ordered Ta$_{0.5}$Nb$_{0.5}$P (Imm2, orthorhombic), neutral phosphorus vacancy (next to 4 Nb and 2 Ta), 36-atom simulation cell, -2% equibiaxial strain parallel to (001), a {001} plane of the underlying tetragonal lattice by PBE -> mean outward shift of the defect site's first shell of neighbours -0.003 Å, largest shift of a host atom 0.041 Å
Al$_2$LuYO$_6$ (R3, rhombohedral) by PBEsol -> density 6.176 g/cm³, mean distance to the nearest neighbour 1.996 Å, lattice constant a 5.294 Å, lattice constant c 13.75 Å, mean distance from Al to its 6 nearest neighbours 1.974 Å
ordered Cd$_{0.5}$Zn$_{0.5}$O(11$\bar{2}$0) surface (P3m1, trigonal), film thickness 6.8 Å by PBEsol -> ionization energy 5.9 eV
perovskite MnRbF$_3$, neutral rubidium vacancy, 30-site supercell by PBE -> mean outward shift of the defect site's first shell of neighbours 0.042 Å, largest shift of a host atom 0.125 Å
B1 LaSb(001) surface, film thickness 16.4 Å by PBE (remark: doubtful) -> density of states within about 0.2 eV of the Fermi level 0.110 states/eV per atom
ordered Ge$_{0.1}$Si$_{0.9}$ (Cm, monoclinic), neutral native germanium interstitial, supercell size: 30 atoms, chemical potential limit: Ge-rich by PBE (remark: doubtful: it includes the strain energy of another functional's geometry) -> formation energy 3.9 eV
AlMnGe, thin film exposing the (001) face, ca. 12 Å thick, outermost aluminum exchanged for indium by PBE -> net magnetic moment 0.5 μB/atom
SnCuAg(001) surface (I4/mmm, tetragonal), film thickness 19.2 Å by PBE -> surface energy 0.4 J/m2
In$_2$GeSiO$_7$ (Cm, monoclinic), neutral indium vacancy, 33-atom supercell, referenced to the pure elements by revPBE (remark: doubtful: it includes the strain energy of another functional's geometry) -> formation energy 8.7 eV
AlNi(100) surface (C2/m, monoclinic), film thickness 21.4 Å by r²SCAN -> mean distance to the nearest neighbour 2.430 Å, distance between the film's outermost nuclei 19.76 Å, shortest distance between two atoms 2.385 Å
L10 AuCu (P4/mmm), (110) surface, 12.0 Å film by PBEsol -> mean distance to the nearest neighbour 2.655 Å, distance between the film's outermost nuclei 10.01 Å, shortest distance between two atoms 2.633 Å
WTiZrHfSi$_8$ (P2, monoclinic) by LDA -> calculated band gap 0.0 eV
Cu, thin film exposing the (111) face, ca. 10 Å thick by PBE -> work function 4.8 eV
ordered Ga$_{0.4}$Al$_{0.6}$Sb (C2, monoclinic) by r2SCAN+rVV10 (remark: doubtful: it includes the strain energy of another functional's geometry) -> formation energy -0.2 eV/atom
příbramite (CuSbSe$_2$) (Pnma, orthorhombic), (010) surface, film thickness 10.1 Å by PBE -> calculated smallest direct gap 0.829 eV
TaHfSe$_2$Te$_2$ (Pm, monoclinic), 2D sheet, 2 monolayers by rev-vdW-DF2 (remark: doubtful) -> work function 4.6 eV
wurtzite ZnTe(10$\bar{1}$0) surface (P6$_3$mc, hexagonal), film thickness 3.7 Å by PBE+D3(BJ) -> ionization energy 5.3 eV; vs measured: ZnTe (cubic): ionisation energy 5.76 eV (298 K, photoelectric threshold)
GaCuIBr$_3$ (Cm, monoclinic) by PBE+D3(BJ) -> calculated band gap 0.2 eV
monoclinic HfO$_2$(001) surface, film thickness 7.8 Å by PBE -> ionization energy 7.2 eV
ordered GaTe$_{0.5}$Se$_{0.5}$ (P$\bar{3}$m1, trigonal) by PBEsol+D3 -> volume 26 Å³/atom
tetragonal Mn$_2$As(001) surface (P4/nmm, tetragonal), film thickness 6.3 Å by r²SCAN -> work function 3.7 eV
LuGa3 (Pm-3m) by r²SCAN -> volume 18 Å³/atom; vs measured: volume 18.11 Å³/atom (diffraction)
ordered MgSe$_{0.5}$Te$_{0.5}$ (Pmn2$_1$, orthorhombic) by r²SCAN -> lattice constant a 4.381 Å, lattice constant b 7.643 Å, lattice constant c 7.100 Å
ordered MnSi$_{0.5}$Ge$_{0.5}$(001) surface (P2$_1$, monoclinic), film thickness 13.8 Å by r²SCAN (remark: doubtful: it includes the strain energy of another functional's geometry) -> surface energy 1.6 J/m2